{"formula": "BaSrHf2O6", "sg": "Pmm2", "case": "+2% biaxial strain in the (100) plane", "xc": "DFT-PBE", "elastic strain energy [meV atom⁻¹]": 11.40}
{"formula": "YCrAsS", "sg": "P4/nmm", "xc": "HSE03", "magnetization M [Bohr magnetons per atom]": 0.00}
{"formula": "Al1 Mo1 Ru2", "sg": "#225", "case": "using the NbRu2Al cell parameters", "xc": "optB88-vdW", "bulk modulus K [GPa]": 210}
{"formula": "Nb1 Se4 W1", "sg": "#187", "xc": "rev-vdW-DF2", "volume [Å³ per atom]": 21.4}
{"formula": "C14 TiZn2", "sg": "#194", "case": "(0001) in-plane biaxial strain of -1.5%", "experimental value": "unstrained TiZn2 (P63/mmc): volume = 15.19 Å³/atom (diffraction)", "xc": "PET-OMat-S (machine-learned potential)", "volume [Å³ per atom]": 14.9}
{"formula": "Ag1 Al1 O8 Pt3", "sg": "#160", "xc": "DFT-PBEsol", "volume [Å³ per atom]": 11.7}
{"formula": "ZrSeTe", "sg": "P-6m2", "xc": "PBE+D3(BJ)", "remark": "doubtful", "density of states within about 0.2 eV of the Fermi energy [states/eV per atom]": 0.428}
{"formula": "Co1 Cu1 Pt1", "sg": "#156", "xc": "DFT-PBEsol", "remark": "not the ground state", "density of states within about 0.4 eV of the Fermi energy [states/eV per atom]": 1.028, "highest spin magnetic moment among all atomic sites [Bohr magnetons]": 1.746}